Crystal & Space group & Case & expt. & Theory & Result \\
\hline
La6Ni4O13 & Amm2 & - & - & r2SCAN+U & mass per unit volume 6.84 g cm⁻³; ΔE vs. competing phases 69 meV/atom \\
LiInS2 & R-3m & - & LiInS2 (Pna21): volume = 22.43 Å³/atom (diffraction) & r²SCAN & mean atomic volume 19 A^3/atom \\
Cd$_2$SrAs$_2$ & I4/mmm, No. 139 & - & - & r²SCAN & mass per unit volume 6.08 g cm⁻³; cohesive energy of the solid 2.58 eV atom⁻¹ \\
Pt$_4$Ir$_2$Zr$_2$B & I4/mmm, No. 139 & - & - & PBE & mass per unit volume 16.14 g cm⁻³; cohesive energy of the solid 6.96 eV atom⁻¹; DOS(E$_F$) 0.47 per eV per atom \\
Mg5CdS6 & P3m1 & - & - & r2SCANh & calculated E$_g$ 3.6 eV \\
β-In$_2$CdSe$_4$ & I-4, No. 82 & - & - & G0W0 from r2SCAN (with r2SCAN's spin-orbit coupling added) & minimum vertical band gap from one-shot GW with spin-orbit coupling 2.00 eV; lowest direct bandgap relative to the fundamental bandgap (one-shot GW with spin-orbit interaction) 0.00 eV \\
NiWSi & Pnma, No. 62 & - & - & r²SCAN & E$_f$ -0.4 eV atom⁻¹ \\
BaHg2CoO5 & I4/mcm & - & - & r²SCAN & calculated E$_g$ 0.0 eV \\
ZrCrSi & P4/nmm & no spin & - & PBE & E$_f$ -0.6 eV atom⁻¹ \\
RbNaCdO2 & I-4m2 & - & - & DD-r2SCANH with spin-orbit coupling & calculated E$_g$ 3.4 eV \\
Be$_5$Ni$_4$Mo & P4/mmm, No. 123 & - & - & r²SCAN & E$_f$ -0.4 eV atom⁻¹ \\
CrCuO$_4$ & P4/nmm, No. 129 & - & - & r2SCAN+U & mean atomic volume 16 A^3/atom \\
Cs$_2$GeI$_2$Br$_4$ & I4/mmm, No. 139 & - & - & HSE06 with spin-orbit coupling & difference between the minimum direct gap and the fundamental gap (HSE06+SOC) 0.00 eV \\
PtSrO$_3$ & R-3, No. 148 & - & - & r²SCAN & magnetic moment 0.0 Bohr magnetons per atom \\
WSrO$_4$ & I-42m, No. 121 & - & WSrO4 (I41/a): formation enthalpy = -393 kcal/mol, or -2.84 eV/atom (298 K) & PBE & E$_f$ -2.6 eV atom⁻¹ \\
MnAsTe & P213 & - & - & r²SCAN & magnetic moment 1.3 Bohr magnetons per atom \\
AlAsO$_4$ & P2/c, No. 13 & - & - & PBE & shear modulus μ 134.2 GPa; elastic modulus 333 GPa \\
AlLiK$_2$H$_6$ & R-3m, No. 166 & - & - & HSE06 & calculated E$_g$ 3.7 eV \\
FeNbI7 & Cm & - & - & r2SCAN+U & E$_f$ -0.5 eV atom⁻¹ \\
Cs2RuCl6 & Fm-3m & - & - & r2SCAN+rVV10 & calculated smallest direct gap 0.46 eV \\
Na$_2$CsSb & Fm-3m, No. 225 & - & - & HSEsol & mean atomic volume 32 A^3/atom \\
NiLi$_2$Sb & F-43m, No. 216 & - & - & PBE & magnetic moment 0.0 Bohr magnetons per atom \\
Mg$_6$RbSe$_6$Br & Imm2, No. 44 & - & - & r2SCANh & calculated E$_g$ 3.9 eV \\
CrMgK$_2$F$_6$ & P4/mmm, No. 123 & - & - & r2SCAN+U & magnetic moment 0.0 Bohr magnetons per atom \\